Computed values

tetragonal Al₃Zr, (100)-oriented surface, 4.0 Å film by DFT (PBE) → mean density of states in a window of roughly ±0.2 eV centred on EF 0.677 states/eV per atom
NbTaLi₂O₆ [R3], neutral vacant Li site (Va(Li)) (site 2 of 2), 40-atom cell, from the pure elements by DFT (PBE) → E_form 4.99 eV
ordered Sn₀.₅Ge₂.₅N₄ [I4̄] by DFT (PBEsol) → relative permittivity εr (electronic contribution, averaged over directions) 6.191, long-wavelength index of refraction (isotropic average) 2.488
Cu6As2P3Br3 [R3], Pb substituting for As (site 1 of 2), 1 in 4 by DFT (PBE) → lattice parameter a 11.70 Å, cell length c 7.991 Å, mean distance between the dopant and its 4 nearest neighbours 2.972 Å, ΔV_atom/V_atom 3.050 %
ordered AgCl₀.₅Br₀.₅ [Imma], Pb atom occupying an Ag lattice site (Pb(Ag)) (next to 2 Br and 4 Cl), 1 in 16 by DFT (PBE) → lattice parameter a 8.192 Å, b-axis length 11.58 Å, cell length c 8.172 Å, mean distance between the dopant and its 6 nearest neighbours 2.961 Å, ΔV_atom/V_atom 3.165 %
SnHfS₄ [Imma], (110)-oriented surface, 10.3 Å film by LAK → E_vac − E_VBM 6.54 eV
Co₂Hf [Fd3̄m], neutral Hf antisite on the Co site (Hf(Co)), 24-atom cell by DFT (PBEsol) → mean density of states in a window of roughly ±0.4 eV centred on EF 1.209 states/eV per atom
ordered Sc₀.₂₅In₀.₇₅N [Pm3̄m], neutral interstitial H (Hᵢ), 32-atom cell by DFT (PBEsol) → maximum atomic displacement in the host lattice 0.289 Å
TeSe [C2], (100)-oriented surface, 16.7 Å film by DFT (PBEsol) → mean nearest-neighbour distance 2.600 Å, height difference between the highest and lowest nuclei in the film 14.84 Å, min. internuclear distance 2.535 Å
InSc₂N₃ [P3̄m1], (101̄0)-oriented surface, 8.4 Å film by RPBE (remark: doubtful: it includes the strain energy of another functional's geometry) → surface energy per unit area 2.62 J/m^2
PtSn₂S₄Se₂ [P3m1], Sb atom occupying a Se lattice site (Sb(Se)) (next to 3 Pt), 12.5% Sb by PBE+D3(BJ) → lattice parameter a 3.733 Å, cell length c 16.14 Å, mean distance between the dopant and its 3 nearest neighbours 2.632 Å, ΔV_atom/V_atom -0.445 %
Cs₂O [R3̄m], (112̄0)-oriented surface, 10.7 Å film by PBE0@PBE → calculated energy band gap 2.51 eV [experimental value: bulk Cs2O (R-3m): band gap 2.0 eV (approximate)]
ZnCdMg₂O₄ [P3m1], (112̄0)-oriented surface, 6.6 Å film by DFT (PBE) → calculated direct gap Eg,dir 1.806 eV
CrF₂ [P2₁/c] by DFT (PBEsol) → lattice parameter a 3.560 Å, b-axis length 4.641 Å, cell length c 5.466 Å, theoretical density 3.853 g/cm³, mean nearest-neighbour distance 1.963 Å, ∠(a, c) of the conventional cell 120.8 ° [experimental value: a = 3.513, b = 4.713, c = 5.565 Å (293 K, powder XRD, on the paper's own axes), density 3.79 g/cm³ (298 K)]
monoclinic Ga₂O₃, (100)-oriented surface, 6.0 Å film by vdW-DF2 (remark: doubtful: it includes the strain energy of another functional's geometry) → surface energy per unit area 0.45 J/m^2
Nb₃As [Pm3̄n] by DFT (PBEsol) → theoretical density 8.944 g/cm³, mean nearest-neighbour distance 2.616 Å, lattice parameter a 5.083 Å, average distance from Nb to its 14 nearest neighbors 2.954 Å
TaAlSr₂O₆ [P4/mcc] by DFT (PBEsol) (remark: doubtful) → hole effective mass (harmonic mean over directions) 2.820 m₀
CdSiN₂ [R3m], (112̄0)-oriented surface, 4.7 Å film by DFT (PBE) → E_vac − E_CBM 4.58 eV
ordered W₀.₅Mo₀.₅O₃ [P4mm] by DFT (PBE) → lattice parameter a 5.324 Å, cell length c 4.078 Å
W₂MoSe₃Te₃ [Cm] by r2SCAN+D3(BJ) → average distance from Mo to its 6 nearest neighbors 2.627 Å, average distance from W to its 6 nearest neighbors 2.626 Å
AlCu₂ScO₄ [P2/m], neutral vacant Cu site (Va(Cu)) (site 2 of 2), 32-atom cell, from the pure elements by PET-OMat-S+D3(BJ) (machine-learned potential) → E_form 0.79 eV
AlIn₂Sc₃N₆ [P4mm] by DFT (PBE) → calculated width of the largest electronic gap close to EF 0.327 eV, calculated occupied-unoccupied gap 0.327 eV
Si₄C₃Sn [P3m1] by GFN1-xTB (tight binding) → single-crystal elastic constant C33 281.7 GPa, single-crystal elastic constant C44 52.12 GPa, highest Gamma-point phonon wavenumber of the calculated cell 795.5 cm-1
wurtzite SiC, neutral vacant Si site (Va(Si)), 48-atom cell, C-rich by r2SCAN meta-GGA (remark: doubtful: the cell isn't fully relaxed) → E_form 7.43 eV
cubic BaF₂, neutral vacant Ba site (Va(Ba)), 24-atom cell by PBEsol+D3 (remark: doubtful) → cell spin magnetic moment 2 μ_B
TaNi2 [I4/mmm], (110) surface, 9.0 Å film by EAM (force field) → surface energy per unit area 2.03 J/m^2
ordered AlP₀.₇₅As₀.₂₅ [Amm2], Sn atom occupying a P lattice site (Sn(P)) (site 2 of 2), 1 in 18 by r2SCAN+rVV10 → cell spin magnetic moment 1 μ_B, largest atomic spin magnetic moment 0.118 μ_B
VTiC₂ [R3̄m], (101̄0)-oriented surface, 5.2 Å film by DFT (PBE) → surface energy per unit area 3.65 J/m^2
Mo₂Ta [Cmcm], (001)-oriented surface, 6.7 Å film by DFT (PBEsol) → surface energy per unit area 3.20 J/m^2
Cu₄Ni [C2/m], (100)-oriented surface, 7.1 Å film by r2SCAN meta-GGA (remark: doubtful: it includes the strain energy of another functional's geometry) → surface energy per unit area 1.94 J/m^2
SnGe2N4 [P21/m], (010) surface, 8.1 Å film by DFT (PBE) → surface energy per unit area 1.63 J/m^2
Y₃La₅O₈H₈ [P4̄m2] by r2SCAN+rVV10 (remark: doubtful: it includes the strain energy of another functional's geometry) → formation energy per atom -2.49 eV atom⁻¹